Calculated properties

| Crystal | Space group | Case | Functional | Remark | Result | experiment |
|---|---|---|---|---|---|---|
| GaBP2 | P-4m2 | - | PET-MAD-S 1.6 (machine-learned potential) | - | mean atomic volume 15.6 Å^3/atom | - |
| SnGeC12 | R3m | - | PET-OMat-S (machine-learned potential) | without LO-TO splitting | maximum zone-center phonon frequency (no LO-TO splitting) 1218 cm-1 | - |
| PbAl2ZrO6 | R32 | - | GGA-PBEsol | - | conduction-band effective mass 1.32 m0 | - |
| InCuO | P2/c | - | MACE-MPA-0 (machine-learned potential) | doubtful: it relaxed to a cell whose proportions differ from the given one's by over 8% | mean atomic volume 18.4 Å^3/atom | - |
| CdZn2S2Se | P3m1 | - | TASK | - | conduction-band effective mass 0.22 m0 | - |
| CaTiO3 | Amm2 | - | GGA-PBEsol | - | mean atomic volume 11.5 Å^3/atom | CaTiO3 (Pnma): volume = 11.18 Å³/atom (diffraction) |
| Mn5Se8 | C2/m | - | r²SCAN | - | magnetic moment 0.20 Bohr magnetons per atom | - |
| β-AgBiSe2 | - | - | LDA | - | mean atomic volume 23.3 Å^3/atom | volume = 24.77 Å³/atom (diffraction) |
| Li2TaNbO6 | R-3 | +2% [1-100] uniaxial strain | GGA-PBEsol | - | mean transverse strain ε_trans -0.431 % | - |
| RuPt | P4/mmm | (001) biaxial strain, ε = +1.6% | WC | doubtful | strain-induced change in total energy 9.692 meV/atom | - |
| Au10CdSn | C2 | (001) biaxial strain, ε = +0.75% | GGA-PBE | - | electronic density of states near the Fermi level (within about 0.4 eV) 0.294 states/eV per atom; strain-induced change in total energy 0.688 meV/atom; average in-plane normal stress (+ tensile, − compressive) 1.031 GPa | - |
| CdZn3SeTe3 | Pmm2 | - | GGA-PBEsol | - | transverse acoustic velocity vT in polycrystalline form 1.947 km/s; θD from the mean sound velocity 213.7 K | - |